{"formula": "tetragonal Co5Si", "sg": "No. 123", "case": "H interstitial defect (H_i)", "xc": "r2SCAN", "interstitial hydrogen binding energy [eV]": 0.16, "excess volume of the cell with one added H atom over the pristine cell [Å^3]": 0.6, "net cell magnetic moment change ΔM for one added H atom [μ_B]": -1.5, "total moment difference M_tot(host) − M_tot(host + one H atom) [μ_B]": 1.50}
{"formula": "ZrMoGa4", "sg": "C2/m", "xc": "r2SCAN", "D_calc [g/cc]": 7.89, "crystal binding energy relative to isolated atoms [eV/atom]": 4.09, "total DOS at the Fermi energy [per eV per atom]": 0.344}
{"formula": "MgTa2O6", "sg": "P321", "xc": "r2SCAN", "G [GPa]": 77, "elastic modulus [GPa]": 198}
{"formula": "orthorhombic ordered Mg0.25Zn0.75O", "sg": "No. 26", "xc": "HSE06", "calculated bandgap energy [eV]": 2.81, "experiment": "Mg0.25Zn0.75O (alloy, wurtzite, P63mc): band gap 3.8 eV (film, 300 K, optical absorption)"}